We ran DFT-PBEsol on NaLi3Br4 (Pm-3m) and found that its transverse acoustic velocity vT in polycrystalline form is 2.173 km/s and its ΘD (elastic) is 257.6 K. We ran DFT (LDA) on CdI2-type PdTe2 and found that its electronic DOS in a window of about ±0.2 eV centered on the Fermi energy is 0.479 states/eV per atom and its mean magnitude of the group velocity on the Fermi surface is 6.641 10⁵ m/s. We ran DFT-PBEsol on MgHg2Te3 (P3m1) and found that its elastic constant C44 is 10.68 GPa, its Poisson's ratio (Voigt–Reuss–Hill average) is 0.356, its polycrystalline longitudinal sound velocity is 2.935 km/s, its transverse acoustic velocity vT in polycrystalline form is 1.386 km/s and its ΘD (elastic) is 143.0 K. We ran DFT-PBEsol on Na4Br3Cl (Pm-3m) and found that its hole effective mass (harmonic mean over directions) is 1.010 mₑ, its Voigt–Reuss–Hill shear modulus is 12.90 GPa, its E_Hill is 32.55 GPa, its energy relative to the composition-weighted average of NaCl and NaBr in their Fm-3m forms is 8.378 meV/atom, its Poisson's ratio (Voigt–Reuss–Hill average) is 0.262 and its polycrystalline longitudinal sound velocity is 3.617 km/s. When Pb4SeS3 (Pm-3m) is calculated with DFT (LDA), the mean atomic volume is 26 Å3/atom. When Sc3GaN4 (R-3m) is calculated with DFT-PBEsol, the theoretical energy band gap is 0.4 eV. When LiNi2Sn (Fm-3m) is measured, the volume is 13.25 Å³/atom (diffraction). When LiNi2Sn (Fm-3m) is calculated with DFT-PBEsol, the mean atomic volume is 13 Å3/atom. In the lab, SrCu5 (P6/mmm) shows a volume of 16.21 Å³/atom (diffraction). When CaCu5-type SrCu5 (P6/mmm) is calculated with DFT-PBEsol, the mean atomic volume is 15 Å3/atom.